First-principles data

With PBEsol, we obtain for CuS [P42/mmc] (remark: without LO-TO splitting) a highest zone-center phonon of 346 cm⁻¹. In experiments on CuS (P63/mmc), the highest zone-centre phonon is 475 cm⁻¹ (film, Raman spectroscopy).

With PBE, we obtain for ordered Rb₁.₅K₁.₅AgO [Pmmm] a density of 3.040 g/cm³, a mean distance to the nearest neighbour of 2.967 Å, a lattice constant a of 5.363 Å, a lattice constant b of 5.556 Å and a lattice constant c of 11.39 Å.

Calculations on double perovskite BYNO with HSE06@PBE yield a calculated smallest direct gap of 4.880 eV. When it is measured, the band gap is 3.8 eV (powder, diffuse reflectance).

Calculations on Pt4Ni2CuAgAl8 [Imm2] (+1% biaxial strain in the (001) plane) with PBE yield a lattice constant a of 6.116 Å, a lattice constant b of 6.202 Å, a lattice constant c of 11.98 Å, a density of 9.392 g/cm³, a mean distance to the nearest neighbour of 2.591 Å and a shortest distance from Al to its first shell of neighbours of 2.554 Å.

Calculations on hafnium carbide [P6₃mc] with r2SCAN yield a lowest optical phonon at the zone centre (negative if imaginary) of 71.95 cm⁻¹.

Calculations on PdCoSe2 [R-3m] (-1.2% biaxial strain in the (0001) plane) with PBEsol yield a density of states within about 0.2 eV of the Fermi level of 0.833 states/eV per atom, a mean Fermi velocity of 2.541 10⁵ m/s, an energy relative to the unstrained cell of 1.733 meV/atom and a mean in-plane stress, positive in tension of -1.359 GPa.

With rev-vdW-DF2, we obtain for AlBP₂ [C2/m] a density of 2.627 g/cm³, a mean distance to the nearest neighbour of 2.019 Å, a lattice constant a of 11.90 Å, a lattice constant b of 3.451 Å, a lattice constant c of 6.220 Å and a β of the conventional cell of 99.13 °.

With LDA, we obtain for LaSi₂NbO₈ [I4̄m2] (remark: doubtful) a hole mass (harmonic mean over directions) of 1.250 m_e.